Simulation summary

Crystal; Space group; Case; Theory; Remark; Theoretical E_gap [eV]; experiment
Cl1 F4 K1; #140; -; HSE; -; 5.51; -
In1 Mg16 O48 Sn15; #146; -; r2SCANh; -; 0.00; -
Al1 As3 Ca3; #62; -; an optimally tuned hybrid with spin-orbit coupling; -; 1.56; -
S1 Sb2 Se2; #62; -; HSE; -; 1.60; S1 Sb2 Se2 (alloy, Pnma): band gap 1.25 eV (nanostructure, optical absorption)
Bi4 O4 Se3; #38; -; HSEsol; -; 1.20; -
Ag1 Cu1 Si1 Te4 Zn1; #82; -; HSE06+D3; -; 1.77; -
Mg3 Se16 Sn1 Zn12; #8; spin-paired calculation; r2SCANh; -; 1.29; -
Li1 S2 Tb1; #166; -; HSE; 4f levels left out; 2.80; -
kalicinite (KHCO₃); -; -; r2SCAN+rVV10; -; 5.86; -
HfSiO4; I41/amd; -; an optimally tuned hybrid with spin-orbit coupling; -; 8.55; HfSiO4 (amorphous): band gap 6.0 eV
Ba2 Bi1 Lu1 O6; #148; -; r2SCAN+rVV10; -; 2.33; -
Ir16 Sb1 Si15; #8; -; r²SCAN; -; 0.00; -
Ni2 Sn1 Tb2; #127; -; r²SCAN; 4f levels left out; 0.00; -
Be2 Ge1 N4 Si1; #82; -; DD-RSH-CAM with spin-orbit coupling; -; 5.50; -
Ag1 Cd2 In1 S4; #121; -; HSE; -; 1.76; -
Al2 Cu2 Se3 Te1; #5; -; DD-r2SCANH with spin-orbit coupling; -; 2.21; -
Ge1 O8 Ti3; #21; -; HSE; -; 3.96; -
La1 O3 Y1; #73; -; HSE; -; 4.82; -
B2 S3; #14; -; HSE; -; 2.87; B2 S3 (phase not stated): band gap 3.7 eV
Ca1 Mg1 O6 Ti2; #146; -; GW (G0W0 from r2SCAN); -; 5.83; -
Cu1 Ni2 O4; #227; -; r²SCAN; -; 0.00; -
B2 O5 Th1; #15; -; HSE; -; 6.94; -
Fe1 Rh4; #87; -; r²SCAN; -; 0.00; -
stannite-type Cu₂ZnGeS₄; -; -; HSE; -; 1.63; band gap 2.25 eV (stannite, 300 K, direct)